First-principles data

MgCdTe2 (11-20) surface [R3m], 9.3 Å film | PBEsol | IP 5.63 eV
monoclinic Ga2S3 [Cc], (010) surface, 13.1 Å film | PBE | IP 6.17 eV
Al2O3 [R3m], (11-20) surface, 6.0 Å film | HSE06@PBE | IP 8.05 eV
TiSnSe4 (110) surface [Imma], 10.4 Å film | r2SCAN | IP 5.98 eV
LaLuS3 (100) surface [P21/m], 6.9 Å film | HSE06@PBE | IP 6.05 eV
scheelite-type NaO4I (001) surface, 5.9 Å film | PBE0@PBE | IP 9.92 eV
HgZrS3 (11-20) surface [R-3c], 6.6 Å film | WC | IP 5.92 eV
LiBC (11-20) surface [P63/mmc], 6.9 Å film | PBE0@PBE | IP 5.10 eV
CuInSe2 [Pmn21], (100) surface, 6.2 Å film | PBE+D3 | IP 4.79 eV; vs observed: CuInSe2 (I-42d): ionisation energy 5.65 eV (single crystal, (011) face, photoelectron spectroscopy)
Cu2GeSe3 (010) surface [Cc], 17.6 Å film | LDA | IP 4.89 eV
WMoSe4 [Cm], sheet, 1 layer | PBE0@PBE | IP 5.75 eV
cubic V4GaS8 (001) surface, 4.8 Å film | PBEsol | IP 5.25 eV
Mo2SeS3 [Cm], 2D form, 1 layer | LDA | IP 5.83 eV
wurtzite ZnS (10-10) surface, 13.1 Å film | WC | IP 5.86 eV; vs observed: ZnS (phase not stated): ionisation energy 7.6 eV
Ga2TeSe [R3m], 2D form, 4 layers | rVV10 (remark: doubtful) | IP 4.46 eV
Si (311) surface, 9.8 Å film, hydrogen-capped | rSCAN | IP 5.20 eV